Computed values

| Crystal | Space group | System | Method | Result | experimental value |
|---|---|---|---|---|---|
| ZnCu2SiSeS3 | Cm | - | HSE06 | theoretical VBM–CBM gap 2.3 eV | - |
| Ba3Ga2O6 | I4/mmm | (001) surface | r2SCAN | E_surf 0.4 J/m2 | - |
| Ni7B3 | P63mc | - | r2SCAN | theoretical VBM–CBM gap 0.0 eV | - |
| Bi2WO6 | C2/m | - | r2SCAN+rVV10 | volume per atom 14 Å^3/atom | volume 14.40 Å³/atom (diffraction) |